Simulation summary

compound; symmetry; system; measured; method; result
rhombohedral bismuth telluride (Bi2Te3); #167; -; -; r²SCAN; frequency of the lowest Γ-point optical mode (negative values denote imaginary frequencies) 14.31 1/cm
hexagonal antimony selenoiodide (SbSeI); #186; -; -; PBEsol+D3; effective mass of electrons 1.86 mₑ
β-TaNO; -; +1.6% equibiaxial strain in (010); unstrained TaNO (P21/c): band gap 2.4 eV (powder, diffuse reflectance); r²SCAN; calculated band gap 2.31 eV
orthorhombic GeTiO4; #65; -; -; r²SCAN; "crystallographic density D_x 5.166 g/cm3; mean distance to the closest neighbouring atom 1.906 Å; unit cell dimension a 6.384 Å; b 6.420 Å; cell parameter along the c axis 2.894 Å; average nearest-neighbor distance at the 6-coordinate Ti site 1.950 Å"